cubic KLaFe12O20 (F23, no. 196) | r2SCAN+U | max. atomic moment 3.65 μ_B | spontaneous magnetization 0.00 T | energy by which FM order is favored over the best competing order -286 meV per magnetic atom
orthorhombic ZnTa2O5 (Cmcm, no. 63) | r²SCAN | ΔH_f -2.41 eV per atom
triclinic Cs4K4CrO5(N3)3F (P1, no. 1) | HSE06 | calculated smallest valence-to-conduction band separation at the same k-point 1.55 eV | calculated energy gap including spin-orbit interaction 1.55 eV
monoclinic ScNi4Si3 (Cm, no. 8) | r²SCAN | volumetric mass density 6.05 g/cc | energy relative to competing phases 51 meV per atom | cohesive energy E_c 5.24 eV per atom | density of states at the Fermi level 0.41 per eV per atom
W3Se6S4 (C2) | r2SCAN+rVV10 | net spin moment 0.00 Bohr magnetons per atom
monoclinic BaHfWO6 (Pc, no. 7) | r²SCAN | volumetric mass density 6.96 g/cc | energy relative to competing phases 54 meV per atom | cohesive energy E_c 6.84 eV per atom
orthorhombic LaNbO3 (Pma2, no. 28) | r²SCAN | calculated electronic band gap 1.56 eV
monoclinic Cu2HgRuSe4 (P21, no. 4) | r2SCAN+rVV10 | ΔH_f -0.26 eV per atom
monoclinic MnAlF7 (P21/c, no. 14) | r2SCAN+U | bulk elastic modulus 24 GPa
orthorhombic ScNiAg3Bi3 (Pmmn, no. 59) | r2SCAN+rVV10 | ΔH_f -0.17 eV per atom
trigonal CuRhS2 (P3m1, no. 156) | r²SCAN | bulk elastic modulus 121 GPa
hexagonal Ca5Cr3O13 (P63/m, no. 176) | r²SCAN | volume 13.4 Å³ per atom
trigonal Tb2Cu3Cr3Te6 (P-3m1, no. 164) | r²SCAN | shear modulus μ 20 GPa | elastic modulus 53 GPa
monoclinic SrCoSb2S5 (C2/c, no. 15) | r²SCAN | max. atomic moment 2.42 μ_B | spontaneous magnetization 0.00 T | energy by which FM order is favored over the best competing order -16 meV per magnetic atom
orthorhombic LiFeAsO4 (C2221, no. 20) | r2SCAN+U | net spin moment 0.00 Bohr magnetons per atom
orthorhombic W3Be4B4 (Immm, no. 71) | r²SCAN | ΔH_f -0.19 eV per atom
orthorhombic Fe6CoRh5(132) surface (Immm, no. 71) | r²SCAN | surface energy γ 2.14 J m-2
hexagonal Sc2GaTiO5 (P63/mmc, no. 194) | r2SCAN+U | volume 12.2 Å³ per atom
LiMg7Fe8Ge8 (P4mm), double counting: fixed, bands: r2scan, kelvin: 600 | r2SCAN+DMFT at 600 K with a fixed double counting | magnetic-ion contribution to the states at the poorer edge of the DMFT gap (0 if there is no gap or a wide band sets it) 0.00 %
monoclinic Ti3CrCo4GeSi3 (Pm, no. 6), double counting: fixed, bands: pbesol, kelvin: 600 | PBEsol+DMFT at 600 K with a fixed double counting | magnetic-ion contribution to the states at the poorer edge of the DMFT gap (0 if there is no gap or a wide band sets it) 0.00 %
rhombohedral W2Re10C7(01-15) surface (R-3m, no. 166) | r²SCAN | work function 4.97 eV
orthorhombic LiHgBi (Pnma, no. 62) | r2SCAN+D4 | volume 26.4 Å³ per atom
tetragonal Cu6In (P4/nmm, no. 129) | r²SCAN | net spin moment 0.00 Bohr magnetons per atom
tetragonal La (P42/mnm, no. 136), no spin | r²SCAN | volume 37.9 Å³ per atom [experiment: La (Fm-3m): volume 37.13 Å³/atom (diffraction)]
orthorhombic CoC4 (Fmmm, no. 69) | r2SCAN+rVV10 (remark: the magnetic order is undecided) | max. atomic moment 0.86 μ_B | spontaneous magnetization 0.22 T | abs((N_↑ − N_↓)/(N_↑ + N_↓)) at E_F 1 % | energy by which FM order is favored over the best competing order 0.0 meV per magnetic atom
rhombohedral InWO (R-3m, no. 166) | r²SCAN | ΔH_f -0.85 eV per atom
Ag4RuO5 (P-1) | r²SCAN | max. atomic moment 1.33 μ_B | spontaneous magnetization 0.25 T | abs((N_↑ − N_↓)/(N_↑ + N_↓)) at E_F 4 % | energy by which FM order is favored over the best competing order 13 meV per magnetic atom
orthorhombic Ca2TaTe4 (Immm, no. 71) | r²SCAN | volumetric mass density 5.93 g/cc | energy relative to competing phases 301 meV per atom | cohesive energy E_c 4.01 eV per atom
TiSiOF6 (P1) | r2SCAN+rVV10 | volume 12.7 Å³ per atom
orthorhombic FeGa2S5 (Pmn21, no. 31) | HSE06+D3 | volume 20.0 Å³ per atom
cubic Ru8Si7As (Pm-3m, no. 221) | r²SCAN | bulk elastic modulus 272 GPa
cubic CoSe2 | vdW-DF-cx (remark: the magnetic order is undecided) | net spin moment 0.12 Bohr magnetons per atom